DFT results

TiMoRh$_3$Co$_3$ (P4mm, No. 99) by PBEsol -> lattice constant a 3.686 Å, lattice constant c 7.330 Å, density 10.49 g/cm³, mean distance to the nearest neighbour 2.537 Å, shortest distance from Mo to its first shell of neighbours 2.470 Å, longest distance from Mo to its first shell of neighbours 2.626 Å
rhombohedral WS$_2$ by PBE+D3(BJ) -> lattice constant a 3.157 Å, lattice constant c 18.11 Å, density 7.904 g/cm³, mean distance to the nearest neighbour 2.407 Å; vs experiment: a = 3.162, c = 18.5 Å (rhombohedral), density 7.73 g/cm³ (3R)
Sr$_2$ZrRuO$_6$ (P4/mbm, No. 127), ε_[110] = +1%, uniaxial by LDA -> lattice constant a 5.545 Å, lattice constant c 8.077 Å, density 6.200 g/cm³, mean distance to the nearest neighbour 2.101 Å, shortest distance from Zr to its first shell of neighbours 2.035 Å, longest distance from Zr to its first shell of neighbours 2.061 Å
SrPbTi2O6 (I4mm) by PBEsol -> lattice constant a 5.504 Å, lattice constant c 7.984 Å, density 6.681 g/cm³, mean distance to the nearest neighbour 2.032 Å
WO$_3$ (Pm$\bar{3}$m, No. 221), ε_[111] = -1.2%, uniaxial by PBE -> lattice constant a 3.823 Å, density 6.889 g/cm³, mean distance to the nearest neighbour 1.912 Å, shortest distance from W to its first shell of neighbours 1.912 Å, longest distance from W to its first shell of neighbours 1.912 Å, mean transverse strain 0.440 %; vs experiment: unstrained WO3 (P21/c): density 7.16 g/cm³ (specific gravity); unstrained WO3 (Pm-3m): a = 3.772 Å (powder)
SnGeSi (Imm2), +2% uniaxial strain along [100] by r²SCAN -> lattice constant a 4.214 Å, lattice constant b 4.161 Å, lattice constant c 17.68 Å, density 4.702 g/cm³, mean distance to the nearest neighbour 2.512 Å, shortest distance from Ge to its first shell of neighbours 2.467 Å
H2CdO2 (P-3m1) by PBE+D3(BJ) -> lattice constant a 3.553 Å, lattice constant c 4.583 Å, density 4.853 g/cm³, mean distance to the nearest neighbour 1.247 Å, shortest distance from O to its first shell of neighbours 0.976 Å, longest distance from O to its first shell of neighbours 0.976 Å; vs experiment: a = 3.5 Å (hP3), density 4790 kg/m³, or 4.79 g/cm³ (trigonal, 288 K)
Si$_2$GeO$_6$ (C222, No. 21), at 10 GPa by PBEsol -> lattice constant a 5.026 Å, lattice constant b 8.530 Å, lattice constant c 5.655 Å, density 3.079 g/cm³, mean distance to the nearest neighbour 1.607 Å, shortest distance from O to its first shell of neighbours 1.588 Å
LiCrSiO$_4$ (Pnma, No. 62) by PBE+U -> lattice constant a 10.19 Å, lattice constant b 5.773 Å, lattice constant c 4.769 Å
WMoSe$_3$Te, isolated sheet, uniaxial ε = -1.5% along the shortest lattice translation by PBEsol -> lattice constant a 3.271 Å, lattice constant b 5.761 Å, mean distance to the nearest neighbour 2.545 Å, height between the outermost atoms 3.560 Å, shortest distance from Mo to its first shell of neighbours 2.513 Å, longest distance from Mo to its first shell of neighbours 2.684 Å
Zr$_2$NbWC$_4$ (C2/m, No. 12), ε_[100] = -1.2%, uniaxial by r²SCAN -> lattice constant a 10.59 Å, lattice constant b 3.222 Å, lattice constant c 5.569 Å, density 8.992 g/cm³, mean distance to the nearest neighbour 2.240 Å, shortest distance from Zr to its first shell of neighbours 2.310 Å
InGa$_2$N$_3$ (P6$_3$mc, No. 186), (0001) in-plane biaxial strain of -1% by PBE -> lattice constant a 3.302 Å, lattice constant c 16.49 Å, density 6.319 g/cm³, mean distance to the nearest neighbour 1.988 Å, shortest distance from N to its first shell of neighbours 1.941 Å, longest distance from N to its first shell of neighbours 2.193 Å
pseudobrookite-type MgTi$_2$O$_5$, (001) in-plane biaxial strain of +1% by PBE -> lattice constant a 3.792 Å, lattice constant b 9.912 Å, lattice constant c 10.04 Å, density 3.521 g/cm³, mean distance to the nearest neighbour 1.911 Å, shortest distance from Ti to its first shell of neighbours 1.824 Å; vs experiment: MgTi2O5 (Cmcm): a = 3.745, b = 9.749, c = 9.991 Å (powder XRD, on the paper's own axes); unstrained MgTi2O5 (Cmcm): density 3.58 g/cm³
Sn2GeSiO8 (Pmmm) by PBE -> lattice constant a 3.032 Å, lattice constant b 6.540 Å, lattice constant c 6.559 Å, density 5.952 g/cm³, mean distance to the nearest neighbour 1.938 Å
Al$_3$AsSb$_2$ (Imm2, No. 44) by LDA -> lattice constant a 4.223 Å, lattice constant b 12.66 Å, lattice constant c 5.956 Å, density 4.166 g/cm³, mean distance to the nearest neighbour 2.520 Å, shortest distance from Sb to its first shell of neighbours 2.633 Å
Ru$_3$SiGe$_4$ (P3m1, No. 156), (0001) in-plane biaxial strain of -2.25% by r²SCAN -> lattice constant a 3.810 Å, lattice constant c 10.98 Å, density 7.480 g/cm³, mean distance to the nearest neighbour 2.407 Å, shortest distance from Si to its first shell of neighbours 2.363 Å, longest distance from Si to its first shell of neighbours 2.570 Å
Nb, at 4 GPa by PBEsol -> lattice constant a 3.243 Å, density 9.043 g/cm³, mean distance to the nearest neighbour 2.809 Å, shortest distance from Nb to its first shell of neighbours 2.809 Å, longest distance from Nb to its first shell of neighbours 2.809 Å, change in volume -2.091 %; vs experiment: Nb (bcc, Im-3m) at ambient pressure: a = 3.301 Å (298 K); Nb (cubic, Im-3m) at ambient pressure: density 8.57 g/cm³ (298 K)
simple cubic Sb by PBE -> lattice constant a 3.112 Å, density 6.711 g/cm³, mean distance to the nearest neighbour 3.112 Å, shortest distance from Sb to another atom 3.112 Å; vs experiment: a = 3.16 Å (diffraction); Sb (phase not stated): density 6.691 g/cm³ (298 K, compressed)
Li3SrGaTe4 (P-43m) by PBE -> lattice constant a 6.611 Å, density 3.957 g/cm³, mean distance to the nearest neighbour 2.802 Å
ordered Si$_{0.125}$Ge$_{0.875}$ (P3m1, No. 156), ε_[0001] = -3%, uniaxial by PBEsol -> lattice constant a 4.015 Å, lattice constant c 12.69 Å, density 5.030 g/cm³, mean distance to the nearest neighbour 2.413 Å, shortest distance from Si to its first shell of neighbours 2.365 Å, longest distance from Si to its first shell of neighbours 2.424 Å
ZrSnSe$_4$ (Cmmm, No. 65) by r²SCAN -> lattice constant a 9.005 Å, lattice constant b 9.155 Å, lattice constant c 3.942 Å, density 5.373 g/cm³, mean distance to the nearest neighbour 2.654 Å
MgZn$_2$N$_2$ (P$\bar{3}$m1, No. 164) by PBE -> lattice constant a 3.342 Å, lattice constant c 5.826 Å, density 5.394 g/cm³, mean distance to the nearest neighbour 2.104 Å
MgCr$_6$Al$_2$GaAs$_3$ (P$\bar{6}$m2, No. 187) by PBE -> lattice constant a 5.002 Å, lattice constant c 8.480 Å, density 6.187 g/cm³, mean distance to the nearest neighbour 2.553 Å, shortest distance from Mg to its first shell of neighbours 2.833 Å, longest distance from Mg to its first shell of neighbours 3.260 Å
In$_3$Al$_2$As$_2$Sb$_3$ (R3m, No. 160), (0001) in-plane biaxial strain of -2% by PBE -> lattice constant a 4.355 Å, lattice constant c 55.15 Å, density 5.024 g/cm³, mean distance to the nearest neighbour 2.649 Å, shortest distance from Al to its first shell of neighbours 2.482 Å, longest distance from Al to its first shell of neighbours 2.679 Å
HfZr$_4$Ti$_3$Si$_8$ (Pm, No. 6), (001) in-plane biaxial strain of +0.75% by PBE -> lattice constant a 6.883 Å, lattice constant b 3.769 Å, lattice constant c 10.38 Å, density 5.621 g/cm³, mean distance to the nearest neighbour 2.567 Å, shortest distance from Ti to its first shell of neighbours 2.596 Å
LiZnCoF$_6$ (P4$_2$nm, No. 102) by PBE+U -> lattice constant a 4.675 Å, lattice constant c 9.325 Å
Cd$_3$Se$_2$Te (Cmc2$_1$, No. 36) by PBEsol -> lattice constant a 13.19 Å, lattice constant b 7.605 Å, lattice constant c 7.184 Å, density 5.742 g/cm³, mean distance to the nearest neighbour 2.665 Å, shortest distance from Te to its first shell of neighbours 2.801 Å
RhIrO$_4$ (Pmn2$_1$, No. 31), ε_[100] = +2.25%, uniaxial by PBEsol -> lattice constant a 3.195 Å, lattice constant b 8.880 Å, lattice constant c 4.446 Å, density 9.455 g/cm³, mean distance to the nearest neighbour 1.942 Å, shortest distance from Rh to its first shell of neighbours 1.933 Å
Sm$_3$Co$_{11}$B$_4$ (P6/mmm, No. 191) by PBE -> lattice constant a 5.090 Å, lattice constant c 9.714 Å; vs experiment: a = 5.089 Å (Ce3Co11B4 type, 298 K)
Ti$_4$Mn$_2$Ag$_3$O$_{13}$ (C2/m, No. 12) by PBE+U -> lattice constant a 14.70 Å, lattice constant b 3.841 Å, lattice constant c 9.540 Å, β of the conventional cell 102.8 °
Pb$_2$FeBiO$_6$ (Fm$\bar{3}$m, No. 225) by PBEsol (remark: not the ground state) -> lattice constant a 8.136 Å, density 9.559 g/cm³, mean distance to the nearest neighbour 2.097 Å, shortest distance from Bi to its first shell of neighbours 2.212 Å, longest distance from Bi to its first shell of neighbours 2.212 Å
Ga2AlBAs4 (Pm) by PBE -> lattice constant a 5.566 Å, lattice constant b 3.880 Å, lattice constant c 7.813 Å, density 4.693 g/cm³, mean distance to the nearest neighbour 2.299 Å, β of the conventional cell 90.11 °